cubic Cs2LiSbI6 (Fm-3m); GGA-PBEsol (remark: without LO-TO splitting); ω_max(Γ) 202 cm-1
monoclinic ZrWO5 (Pm); DFT-LDA; average volume per atom 13 Å^3/atom
SrHfZn6Ge3 (P-6); PET-MAD-S 1.6 (machine-learned potential); ΔEf -0.3 eV/atom
BiGaN2 (R-3m); GGA-PBEsol; mass density 9.867 g/cc; average nearest-neighbor distance 2.276 Å; cell parameter a 3.293 Å; length of lattice vector c 16.49 Å; mean Bi-site bond distance (CN = 6) 2.518 Å
rhombohedral Cs4Mn3HgF12 (R-3m); PBE+U; cell parameter a 6.484 Å; length of lattice vector c 31.89 Å
tetragonal AlSc4N5 (I4/m); r²SCAN; wavenumber of the lowest-lying optical phonon at the Brillouin zone centre (negative if imaginary) -86.23 cm-1
trigonal Ga3AlN4 (P3m1); GGA-PBEsol; cell parameter a 3.165 Å; length of lattice vector c 10.28 Å; mass density 5.440 g/cc; average nearest-neighbor distance 1.925 Å; minimum first-shell distance around Al 1.896 Å; distance from aluminum to the furthest atom in its first coordination sphere 1.915 Å
trigonal NbWS3Te (P3m1), -1% isotropic strain within the (0001) plane; PBE+D3(BJ); average volume per atom 19 Å^3/atom
orthorhombic CsNaCd8Bi6 (Pmmm); GGA-PBEsol; density of states within about 0.4 eV of the Fermi energy 0.290 states/eV per atom
orthorhombic CoNi2Ti2As4 (Cmce); GGA-PBE; cell parameter a 5.789 Å; lattice constant b 13.00 Å; length of lattice vector c 6.930 Å
cubic ZrO2 (Fm-3m); GGA-PBE; average volume per atom 11 Å^3/atom; vs observed: volume 10.99 Å³/atom (diffraction)
monoclinic TaPtTe4 (P2/m); PBE+D3(BJ); average volume per atom 26 Å^3/atom
Al4P3As (Amm2); r²SCAN; bulk modulus B 87 GPa
monoclinic LaYNb2O8 (C2), -1.5% strain along the [010] axis, no transverse cell relaxation; MACE-MPA-0 (machine-learned potential); strain energy 1.718 meV atom⁻¹; uniaxial tensile stress (negative in compression) -2.760 GPa
Cr2HfZrN4 (Cmmm), -4.5% biaxial strain in the (001) plane, other dimensions held; WC; theoretical band gap 0.0 eV
CuAu-ordered InGaSb2 (P-4m2), +5.4% shear strain between [100] and [001]; r²SCAN (remark: doubtful: the gap is so narrow that the bands may be crossed or inverted); theoretical band gap 0.1 eV; vs observed: unstrained Ga0.5In0.5Sb (alloy, F-43m): band gap 0.34 eV
tetragonal TiCoGa5 (P4/mmm), [001] axis strained uniaxially by +1%; GGA-PBE; density of states within about 0.2 eV of the Fermi energy 0.414 states/eV per atom; strain energy 0.553 meV atom⁻¹; uniaxial tensile stress (negative in compression) 1.392 GPa
SnSi3Ge4 (Amm2), -2% biaxial strain in the (001) plane; CHGNet 0.3.0 (machine-learned potential) (remark: without LO-TO splitting); ω_max(Γ) 276 cm-1
antifluorite Rb2O; LAK; average volume per atom 26 Å^3/atom; vs observed: volume 25.52 Å³/atom (diffraction)
CuCoAl2 (Fm-3m); DFT-LDA; average volume per atom 12 Å^3/atom
CuAu-I ordered GaInAs2 (P-4m2), +1% biaxial strain in the (001) plane; DFT-LDA (remark: without LO-TO splitting); ω_max(Γ) 239 cm-1
hexagonal Nb2RuC (P6_3/mmc); PET-OMat-S (machine-learned potential); average volume per atom 14 Å^3/atom
Pb2MoWO8 (I-4); GGA-PBEsol; average volume per atom 15 Å^3/atom
tetragonal Pb2BiVO6 (P4/mmm), at a pressure of 6 GPa; HSE (remark: not the ground state); largest atomic spin magnetic moment 0.772 μB